Li2Ca2Ta3O10 (I4/mmm): calculated and measured properties

Volume: calculated: r2SCAN meta-GGA 12 Å³/atom | measured: 11.85 Å³/atom (diffraction)